{"formula": "LiSbO2", "sg": "P3m1", "xc": "LDA", "cell volume per atom [Å3/atom]": 14.4}
{"formula": "Sr2NiF6", "sg": "Cmce", "xc": "PBE+U", "cell volume per atom [Å3/atom]": 15.4}
{"formula": "alpha-cristobalite GeO2", "sg": "P41212", "xc": "SevenNet-0 (machine-learned potential)", "cell volume per atom [Å3/atom]": 15.8, "experimental value": "GeO2 (P42/mnm): volume 9.23 Å³/atom (diffraction)"}
{"formula": "GaScAl2O6", "sg": "Imm2", "xc": "PBEsol", "cell volume per atom [Å3/atom]": 9.3}
{"formula": "ordered HfS1.5Se0.5", "sg": "P3m1", "xc": "PBE+D3(BJ)", "cell volume per atom [Å3/atom]": 22.3}
{"formula": "Ga2CS", "sg": "R3m", "case": "+2% uniaxial strain along [0001]", "xc": "PET-OMat-S (machine-learned potential)", "cell volume per atom [Å3/atom]": 16.7}
{"formula": "Bi2Te2S", "sg": "R-3m", "case": "+0.8% biaxial strain in the (0001) plane", "xc": "CHGNet 0.3.0+D3(BJ) (machine-learned potential)", "cell volume per atom [Å3/atom]": 30.6, "experimental value": "unstrained Bi2Te2S (R-3m): volume 32.29 Å³/atom (diffraction)"}
{"formula": "Ca2TiMoO6", "sg": "P4/mmm", "xc": "PBE", "cell volume per atom [Å3/atom]": 12.0}
{"formula": "FeSi", "sg": "P6/mmm", "xc": "SevenNet-l3i5 (machine-learned potential)", "cell volume per atom [Å3/atom]": 13.2}
{"formula": "ordered Hf0.5Ti0.5B", "sg": "P21/m", "case": "+0.5% biaxial strain in the (001) plane", "xc": "PBE", "cell volume per atom [Å3/atom]": 12.0}
{"formula": "In3SbP2", "sg": "I-4m2", "xc": "PET-OMat-S (machine-learned potential)", "cell volume per atom [Å3/atom]": 29.6}
{"formula": "Rh2CuAl2", "sg": "P3m1", "xc": "MACE-MPA-0 (machine-learned potential)", "cell volume per atom [Å3/atom]": 15.3}
{"formula": "InVP2Cl2", "sg": "P-6m2", "xc": "vdW-DF-cx", "cell volume per atom [Å3/atom]": 21.7}
{"formula": "TiTaCo3Al3", "sg": "Pmm2", "case": "at 6 GPa", "xc": "MACE-MPA-0 (machine-learned potential)", "remark": "doubtful: it relaxed to a cell whose proportions differ from the given one's by over 8%", "cell volume per atom [Å3/atom]": 13.1}
{"formula": "In8Te3Se3S2", "sg": "Pm", "xc": "PBE+D3(BJ)", "cell volume per atom [Å3/atom]": 30.7}
{"formula": "LaScO3 (lanthanum scandium oxide)", "sg": "P3m1", "xc": "PET-OMAD-S (machine-learned potential)", "remark": "doubtful: it relaxed to a cell whose proportions differ from the given one's by over 8%", "cell volume per atom [Å3/atom]": 13.8, "experimental value": "LaScO3 (Pnma): volume 13.31 Å³/atom (diffraction)"}